DFT results

GaAl3N4 (Amm2), ε_[100] = +2%, uniaxial | HSE06 | theoretical minimum direct band gap 4.474 eV [experiment: Al0.75Ga0.25N (alloy, wurtzite, P63mc): band gap = 5.25 eV (film, 300 K, deep-UV photoluminescence)]
LaGa3Al2 (P-3m1) | MACE-MPA-0 (machine-learned potential) | ΔEf -0.37 eV per atom
RbCl2 (C2/m) | HISS | theoretical minimum direct band gap 5.087 eV
CuC2N3 (Cmcm), (001) plane strained biaxially by -1% | HSE06+D3 | unit-cell edge length a 3.542 Å | b lattice parameter 6.157 Å | mass density 2.519 g/cm3 | mean nearest-neighbour distance 1.290 Å | smallest first-neighbour distance of nitrogen 1.163 Å | longest N bond length in the first coordination shell 1.280 Å [experiment: CuC2N3 (Cmcm): a = 3.563, b = 6.111, c = 15.259 Å (293 K, powder X-ray diffraction, on the paper's own axes)]